DFT results

trigonal Pd-Cd compound Pd2Cd3 (space group No. 164)
functional: MS2
energy of formation: -0.26 eV/atom

trigonal SbCuS2 (space group No. 156)
functional: PET-MAD-S 1.6 (machine-learned potential)
energy of formation: -0.26 eV/atom
observed: SbCuS2 (Pnma): formation enthalpy -126.9 kJ/mol (powder, 298 K, EMF with a Cu+ solid electrolyte)

WTaC2 (space group Imm2)
functional: GGA-PBE
energy of formation: -0.22 eV/atom

rhombohedral scandium gallium nitride (ScGaN2) (space group No. 166)
functional: SCAN
energy of formation: -1.16 eV/atom